First-principles data

orthorhombic Ga3AsSb2 [Imm2], +1.6% isotropic strain within the (001) plane; PBE+D3(BJ); average volume per atom 28 Å3/atom
monoclinic ordered Si1.5Ge1.5N4 [C2]; PBEsol; average volume per atom 10 Å3/atom
dhcp aluminum; EAM (force field); average volume per atom 17 Å3/atom; vs experimental value: Al (Fm-3m): volume = 16.41 Å³/atom (diffraction)
trigonal Hg6SeS2Te3 [P31m]; r2SCAN+SOC; average volume per atom 31 Å3/atom
tetragonal Ga4As3Bi [P-4m2]; GFN1-xTB (tight binding); average volume per atom 27 Å3/atom
orthorhombic ordered In0.5Ga0.5Sb0.25As0.5P0.25 [Pmm2]; PET-OMat-S (machine-learned potential); average volume per atom 27 Å3/atom
hexagonal ordered GaSe0.5S0.5 [P6_3mc], +0.75% isotropic strain within the (0001) plane; MACE-MPA-0+D3(BJ) (machine-learned potential); average volume per atom 24 Å3/atom
cubic Cr6Co6C [Fd-3m]; PBE; average volume per atom 11 Å3/atom